Simulation summary

## rhombohedral bismuth ferrite
revPBE+D3 results
elastic stiffness coefficient c33: 138 GPa
elastic stiffness coefficient c44: 36.6 GPa
elastic stiffness coefficient c66: 43.9 GPa
experiment: C44 40 GPa (by acoustic pump-probe spectroscopy, on a single crystal)

## rock-salt strontium selenide (Fm-3m)
optB86b-vdW results
elastic stiffness coefficient c33: 107 GPa
elastic stiffness coefficient c44: 21.2 GPa
elastic stiffness coefficient c66: 21.2 GPa

## ZnSO4·7H2O (P212121)
MS2 results
elastic stiffness coefficient c33: 36.1 GPa
elastic stiffness coefficient c44: 11.8 GPa
elastic stiffness coefficient c66: 18.7 GPa

## CsCl-type CsI (Pm-3m)
revTPSS results
elastic stiffness coefficient c33: 21.9 GPa
elastic stiffness coefficient c44: 5.8 GPa
elastic stiffness coefficient c66: 5.8 GPa
experiment: C44 6.3 GPa (CsCl type, single crystal, 298 K)